{"formula": "Al4NP3", "sg": "P-4m2, #115", "xc": "SG4", "lowest zone-center optical phonon frequency (negative if imaginary) [cm^-1]": 99.68}
{"formula": "CdAgLiSiSe3Te", "sg": "P1, #1", "xc": "evGW0@PBEsol", "theoretical lowest direct band-gap energy E_dir [eV]": 2.003}
{"formula": "Cs6OS2", "sg": "P-3m1, #164", "xc": "HSE06+BSE", "Eb (lowest direct exciton) [eV]": 0.750}
{"formula": "Zr3S2Se4", "sg": "P-3m1, #164", "xc": "optB86b-vdW", "average volume per atom [Å^3/atom]": 24.2}
{"formula": "Au2Pt3PdHf2", "sg": "C222, #21", "xc": "PBEsol", "heat of formation [eV atom⁻¹]": -0.87}
{"formula": "fcc Cu", "case": "+2% uniaxial strain along [110]", "xc": "r2SCAN", "electron-phonon interaction constant lambda": 0.129, "conduction-electron mean free path at 300 K [nm]": 39.77, "experiment": "unstrained Cu (Fm-3m): electron–phonon coupling constant = 0.13 (tunnelling)"}
{"formula": "cristobalite-type AlPO4", "sg": "I-4", "case": "-2% biaxial strain in the (001) plane", "xc": "HSE06", "average volume per atom [Å^3/atom]": 15.5, "experiment": "unstrained AlPO4 (P3121): volume = 12.89 Å³/atom (diffraction)"}
{"formula": "Ga3Rh2Y", "sg": "P6/mmm, #191", "xc": "MS2", "remark": "doubtful: it includes the strain energy of another functional's geometry", "heat of formation [eV atom⁻¹]": -0.79}
{"formula": "Rh2BaAs", "sg": "R-3m, #166", "xc": "PBEsol", "heat of formation [eV atom⁻¹]": -0.54}
{"formula": "Al2CuSc", "sg": "P4/mmm, #123", "xc": "HSE06", "Debye temperature ΘD from the average sound velocity [K]": 510.2}
{"formula": "Al4In2Ag3Li3Se12", "sg": "I-4, #82", "xc": "MACE-MPA-0 (machine-learned potential)", "bulk modulus B [GPa]": 39}
{"formula": "SnMg3SrN4", "sg": "Cm, #8", "case": "+0.75% biaxial strain in the (001) plane", "xc": "SevenNet-0 (machine-learned potential)", "remark": "without LO-TO splitting", "highest Γ-point phonon frequency [cm^-1]": 621}